We ran optB86b-vdW on a sheet of ε-InSe in P-6m2 (1 layer) and found that its electron affinity is 4.54 eV. Experiment gives InSe (layered, R3m) an electron affinity of 4.45 eV (few layers).
When the (112̄0) face of ordered Sc₀.₅Al₀.₅N in No. 166 (slab thickness = 6.1 Å) is calculated with BLYP, the electron affinity is 2.12 eV.
We ran PBEsol on sodium yttrium selenide (NaYSe₂) in No. 166 and found that its average volume per atom is 24.9 Å³/atom.
We ran PBE on the point defect Cd_In (site 2 of 6) in ordered InP₀.₅As₀.₅ in No. 1 (site fraction 1/12) and found that its calculated ε(lowest unoccupied) − ε(highest occupied) is 0.000 eV.
We ran PBEsol on the point defect Si_Sb (next to 4 Cu and 8 Ni) in nickel copper antimonide (Ni₃Cu₃Sb₂) in No. 115 (dopant: Si, 25%) and found that its density of states N(E) averaged over approximately E_F ± 0.4 eV is 0.556 states/eV per atom.
We ran rev-vdW-DF2 on a sheet of ordered Mo₀.₅W₀.₅Te₂ in No. 12 (1 monolayer) and found that its average nearest-neighbour interatomic distance is 2.730 Å, its thickness excluding van der Waals radii is 3.635 Å, its unit-cell edge length a is 3.532 Å and its lattice constant b is 6.119 Å.
We ran AM05 on barium strontium niobium oxide (BaSrNb₆O₁₂) in No. 160 and found that its calculated E_g is 0.00 eV.
We ran PBE on the (001) face of scandium gallium oxide (ScGaO₃) in No. 12 (slab thickness = 17.6 Å) and found that its ionisation energy is 6.53 eV.
We ran PBEsol on the point defect Mn_Sr⁰ in K2NiF4-type MnSr₂O₄ (28-atom supercell) (remark: doubtful: the moment doesn't fit the electron count, so bands are partly filled on this k-mesh) and found that its calculated largest spacing between adjacent energy levels near the Fermi level is 0.258 eV and its calculated ε(lowest unoccupied) − ε(highest occupied) is 0.000 eV.
We ran PBE on the point defect V_Al⁰ in indium aluminum sulfide (InAlS₃) in No. 148 (pure-element reservoirs, 30-atom supercell) and found that its formation energy is 4.64 eV.
We ran PBE+D3(BJ) on the point defect V_As⁰ (site 4 of 5) in ordered Ga₀.₈Al₀.₂As in No. 160 (40-atom supercell) (remark: doubtful) and found that its net spin magnetisation per cell is 0.902 μ_B.
When the (110) face of rock salt zirconium nitride (slab thickness = 9.7 Å) is calculated with r²SCAN, the surface energy per unit area is 2.76 J/m².
When NbTa₇C₂N₂ in No. 6 is calculated with PBEsol, the average volume per atom is 13.4 Å³/atom.
We ran PBEsol on the (100) face of ordered Mg₀.₅Cd₀.₅F₂ in No. 65 (slab thickness = 3.5 Å) and found that its ionisation energy is 6.97 eV.
We ran r2SCAN+rVV10 on the point defect Mo_Ti (site 2 of 2) in ordered Zr₀.₂Ti₀.₈N in No. 12 (site fraction 1/12) and found that its density of states N(E) averaged over approximately E_F ± 0.4 eV is 0.390 states/eV per atom.
When the (010) face of frohbergite (iron ditelluride) (slab thickness = 6.3 Å) is calculated with RPBE (remark: doubtful), the WF is 4.66 eV.
When the (110) surface of Nb2WMo2 in C2/m (12.7 Å film) is calculated with PBE, the WF is 4.19 eV.
When the point defect V_C⁰ (next to 2 Hf and 3 Ta) in tantalum hafnium carbide (TaHfC₂) in No. 187 (pure-element reservoirs, 32-atom supercell) is calculated with PBE (remark: doubtful), the formation energy is 2.55 eV.
We ran PBE on hafnium germanate (HfGeO₄) in No. 65 and found that its average volume per atom is 11.3 Å³/atom. In the lab, HfGeO4 (I41/a) shows a volume of 10.34 Å³/atom (diffraction).
When a neutral Se vacancy (site 4 of 4) in MoSSe in P3m1 (36-atom cell) is calculated with r2SCAN+rVV10, the calculated largest spacing between adjacent energy levels near the Fermi level is 0.265 eV and the calculated ε(lowest unoccupied) − ε(highest occupied) is 0.265 eV. Measurements on MoSSe (P3m1) find a band gap of 1.96 eV (film, 1 layer, 13 K, scanning tunnelling spectroscopy).
When a sheet of magnesium thioaluminate (MgAl₂S₄) in No. 166 (1 monolayer) is calculated with r2SCAN+D4, the m_e* is 0.35 mₑ.
When Ba₄SiGe₃O₁₂ in No. 1 is calculated with r²SCAN (remark: doubtful: it includes the strain energy of another functional's geometry), the ΔH_mix relative to BaGeO₃ (P212121) and BaSiO₃ (P212121) is 2.418 meV/atom.
When Sr2ZrTiO6 in P4/m is calculated with rigid-ion Morse (force field), the shear modulus (VRH average) is 95.84 GPa, the VRH Young's modulus is 240.1 GPa, the maximum phonon frequency at Γ (simulation cell) is 927.7 cm⁻¹, the ν_H is 0.253, the aggregate compressional wave velocity V_P is 7.475 km/s and the transverse elastic wave velocity in the polycrystal is 4.301 km/s.
We ran PBE on Zr₂Hf₂Ba₄S₁₁O in No. 139 and found that its m_e* is 0.25 mₑ.